Computed values

- Cr3GaC2 in P6_3/mmc: r2SCAN mean atomic volume 10.9 A^3/atom
- Pd3B in Pnma: r2SCAN mean atomic volume 12.7 A^3/atom [observed: volume = 12.49 Å³/atom (diffraction)]
- orthorhombic lutetium tungstate: r2SCAN mean atomic volume 20.2 A^3/atom
- Ba5SrTa36O96 in C2: r2SCAN mean atomic volume 13.1 A^3/atom
- Hf4AlN2 in Cmcm: r2SCAN mean atomic volume 15.1 A^3/atom
- vanadium(IV) selenide in P6_3/mmc: optB88-vdW mean atomic volume 20.4 A^3/atom
- Sc2Rh3Sn in P-3m1: r2SCAN+rVV10 mean atomic volume 16.3 A^3/atom
- CaCd4S5 in P3m1: r2SCAN mean atomic volume 26.4 A^3/atom
- Ba8ScZr7O24 in Pm-3m: r2SCAN0 mean atomic volume 14.6 A^3/atom
- MnNi4Ga3 in R-3m: r2SCAN mean atomic volume 12.0 A^3/atom
- Ge32SbSe31 in Pm-3m: r2SCAN mean atomic volume 22.2 A^3/atom
- In3TaO7 in P-1: HSE06 mean atomic volume 12.3 A^3/atom
- Li2Mg3Ga8O16 in Pm, no spin: r2SCAN mean atomic volume 9.9 A^3/atom
- La4Co3FeO12 in P-1: r2SCAN+U mean atomic volume 11.6 A^3/atom
- Hf20Zr4C16Br in P1, no spin: r2SCAN mean atomic volume 15.1 A^3/atom
- PdAl4Si in R-3m: r2SCAN mean atomic volume 17.4 A^3/atom
- CuCdGaS3 in I-42d: r2SCAN mean atomic volume 20.6 A^3/atom
- Ba2PtO3 in Imm2: r2SCAN mean atomic volume 17.7 A^3/atom
- Ag4HgGe2S7 in Cc: r2SCAN+rVV10 mean atomic volume 22.2 A^3/atom [observed: volume = 22.32 Å³/atom (diffraction)]
- HfZr5C5 in C2/m: r2SCAN mean atomic volume 14.2 A^3/atom
- BaCu3Si2 in C2/m: revTPSS mean atomic volume 17.3 A^3/atom
- lyonsite-type Li2Zn2Mo3O12: r2SCAN+U mean atomic volume 12.3 A^3/atom
- Hf2AlC MAX phase in P6_3/mmc: r2SCAN mean atomic volume 16.6 A^3/atom
- P2Te4O13 in P21/c: r2SCAN+rVV10 mean atomic volume 13.7 A^3/atom [observed: volume = 13.76 Å³/atom (diffraction)]
- TiReB in Cmcm: r2SCAN+rVV10 mean atomic volume 11.6 A^3/atom
- L21 AgAuZn2: r2SCAN mean atomic volume 15.5 A^3/atom [observed: volume = 15.60 Å³/atom (diffraction)]
- CdZn7Ta8O28 in C2, no spin: r2SCANh mean atomic volume 13.5 A^3/atom
- Ca2Pt7HgP3 in I-4m2: r2SCAN mean atomic volume 17.2 A^3/atom
- Mg24Al15AsN32 in P1: r2SCANh mean atomic volume 10.9 A^3/atom
- SnSe3 in Cmcm: rev-vdW-DF2 mean atomic volume 24.5 A^3/atom
- Ag16ScIn7B8S32 in I-4: HSE06 mean atomic volume 20.3 A^3/atom
- CeMnSi2 in Cmcm: r2SCAN mean atomic volume 18.7 A^3/atom [observed: volume = 18.06 Å³/atom (diffraction)]